Calculated properties

Formula & Space group & System & Method & Remark & Result & experiment \\
\hline
TaWN2 (tantalum tungsten nitride) & P3m1, no. 156 & (11-20) face, 4.5-Å-thick slab & DFT (PBEsol) & - & mean distance to the closest neighbouring atom 1.994 Å; height difference between the highest and lowest nuclei in the film 3.325 Å; shortest interatomic distance 1.936 Å & - \\
cubic BaTiO3 & - & - & rigid-ion Morse (force field) & - & volume 13 Å³/atom & volume 12.89 Å³/atom (diffraction) \\
Cd-Sn compound Cd5Sn & R32, no. 155 & neutral Cd vacancy (next to 10 Cd and 2 Sn), supercell of 24 atoms & DFT (LDA) & doubtful & near-Fermi-level density of states (DOS, window half-width ≈ 0.4 eV) 0.354 states/eV per atom & - \\
ordered Ge0.375Si0.625 & Amm2, no. 38 & - & DFT (PBEsol) & - & VRH shear modulus G 58.03 GPa; Hill-averaged Young's modulus 141.8 GPa; νH 0.222; estimated Vickers hardness (empirical correlation) 8.763 GPa; longitudinal sound speed in the polycrystalline material 6.760 km s⁻¹; transverse sound velocity vt of the polycrystalline aggregate 4.043 km s⁻¹ & - \\
MgZnAl4S8 (magnesium zinc aluminum sulfide) & F-43m, no. 216 & - & DFT (LDA) & - & volume 18 Å³/atom & - \\
TaB (tantalum boride) & Fm-3m, no. 225 & neutral B vacancy, Ta-rich case, periodic cell with 32 atoms & DFT (PBEsol) & - & formation enthalpy 0.2 eV & - \\
MgV2O6 (magnesium vanadium oxide) & C2/m, no. 12 & (110) face, 12.7-Å-thick slab & PBE0 & - & computed Eg 4.8 eV & - \\
GeSiN2O (010) & Cm, no. 8 & 4.5-Å-thick slab & DFT (PBE) & - & electron affinity (EA) 5.6 eV & - \\